First-principles data

When La21Mo8C12Bi7 (Fm-3m, cubic) is calculated with r2SCAN meta-GGA, the atomic volume is 25 Å³ per atom. We ran r2SCAN meta-GGA on PdAg4Sn (C2/m, monoclinic) and found that its atomic volume is 18 Å³ per atom. We ran r2SCAN+U on Ni3Fe2V(PO4)6 (R3, rhombohedral) and found that its atomic volume is 12 Å³ per atom. We ran r2SCAN+rVV10 on SnP2Se3S3 (R3, rhombohedral) and found that its atomic volume is 24 Å³ per atom. When Ra2MgPaO6 (Fm-3m, cubic) is calculated with r2SCAN meta-GGA, the atomic volume is 16 Å³ per atom. We ran r2SCAN meta-GGA on AuAsO4 (I-4) and found that its atomic volume is 14 Å³ per atom. When Mg2ZrRh3 (P4/mmm) is calculated with r2SCAN meta-GGA, the atomic volume is 16 Å³ per atom. We ran r2SCAN meta-GGA on Sr2Zn5Ge (Cmcm) and found that its atomic volume is 21 Å³ per atom. When Sr2CuAu3As4 (P-4m2, tetragonal) is calculated with r2SCAN meta-GGA, the atomic volume is 21 Å³ per atom. We ran r2SCAN+rVV10 on Rb4PdP2Se8 (P-1, triclinic) and found that its atomic volume is 31 Å³ per atom. We ran r2SCAN+U on Sr2CoSbO6 (I4/mmm, tetragonal) and found that its atomic volume is 12 Å³ per atom. We ran r2SCAN meta-GGA on Ba2ZrGeO6 (Fm-3m, cubic) and found that its atomic volume is 13 Å³ per atom. We ran r2SCAN meta-GGA on AcZn3N3 (P6_3/m, hexagonal) and found that its atomic volume is 15 Å³ per atom. We ran r2SCAN meta-GGA on In7Ga3Sn2 (P2/m) and found that its atomic volume is 27 Å³ per atom. We ran r2SCAN+rVV10 on Rb(H2)(SeH) (Pmc2_1, orthorhombic) and found that its atomic volume is 22 Å³ per atom. We ran r2SCAN meta-GGA on Rb2F3 (Cmc2_1, orthorhombic) and found that its atomic volume is 20 Å³ per atom. We ran r2SCAN meta-GGA on ScFeSi (Pnma, orthorhombic) and found that its atomic volume is 15 Å³ per atom. When La2PdTe3 (Pnma, orthorhombic) is calculated with r2SCAN+rVV10, the atomic volume is 29 Å³ per atom. When Ba2Ag2Au (C2/m) is calculated with r2SCAN meta-GGA, the atomic volume is 32 Å³ per atom. When ScCo2RuB (P4/mmm, tetragonal) is calculated with r2SCAN meta-GGA, the atomic volume is 12 Å³ per atom. When Rb3Ta2NCl10 (I4/mmm, tetragonal) is calculated with r2SCAN+rVV10, the atomic volume is 28 Å³ per atom. When Ca3USc2P6 (C2/m) is calculated with r2SCAN meta-GGA, the atomic volume is 22 Å³ per atom. We ran r2SCAN+rVV10 on RaSrMgSb2 (Cmc2_1, orthorhombic) and found that its atomic volume is 36 Å³ per atom. When Tl2Cu(SeO4)2·6H2O Tutton's salt is calculated with r2SCAN+U, the atomic volume is 11 Å³ per atom. When Ag4Au3Zn4 (Imm2) is calculated with r2SCAN meta-GGA, the atomic volume is 16 Å³ per atom. When LiBa2PuO6 (Fm-3m) is calculated with r2SCAN+U, the atomic volume is 15 Å³ per atom. When CrFe5Co6 (Immm, orthorhombic) is calculated with r2SCAN meta-GGA, the atomic volume is 11 Å³ per atom. When Ca3Ga3Ge3O14 (P321, trigonal) is calculated with r2SCAN meta-GGA, the atomic volume is 12 Å³ per atom. We ran r2SCAN meta-GGA on LiSmS2 (R-3m, rhombohedral) and found that its atomic volume is 21 Å³ per atom. When MgRh2Te (P4/mmm) is calculated with r2SCAN meta-GGA, the atomic volume is 16 Å³ per atom. We ran r2SCAN meta-GGA on La5Ga3 (I4/mcm, tetragonal) and found that its atomic volume is 30 Å³ per atom. As measured, La5Ga3 (P4/ncc) has a volume of 30.02 Å³/atom (diffraction). When K2WSe4 (Pnma, orthorhombic) is calculated with r2SCAN+rVV10, the atomic volume is 31 Å³ per atom.